First-principles data

crystal  symmetry  functional  formation energy [eV per atom]  experimental value
tetragonal GePt5Sc  P4/mmm  r²SCAN  -0.87  -
ZnAl2GeN4  Pmn21  HSE  -0.89  -
monoclinic Ga7Gd24InO48  Cm  r²SCAN  -3.33  -
monoclinic Fe15P64Zr  C2  r²SCAN  -0.29  -
Ca3SnV12O32  P1  HSE  -2.54  -
cubic ordered Zr0.25Ti0.75N  Pm-3m  r²SCAN+rVV10  -1.95  -
tetragonal N4NiTi6  I4/mmm  r²SCAN  -1.51  -
TlSbP2S6  P21  r²SCAN+rVV10  -0.39  -
orthorhombic GeO18W6  Amm2  r²SCAN  -2.19  -
Sr2RhCu  R3m  r²SCAN+rVV10  -0.18  -
karrooite (MgO5Ti2)  -  r²SCAN+rVV10  -3.32  formation enthalpy -2509.3 kJ/mol (298 K, solution calorimetry)
MgPt7  Fm-3m  r²SCAN  -0.35  formation enthalpy -211.2 kJ/mol (powder, 298 K, solution calorimetry in liquid tin)
cubic InN8Zr7  Fm-3m  r²SCAN  -1.60  -
monoclinic P2S6Zn2  C2/m  r²SCAN+rVV10  -0.53  -
hexagonal AlS  P63/mmc  r²SCAN  -1.02  -
tetragonal AgCuIn2S4  I-4  r²SCAN+rVV10  -0.59  -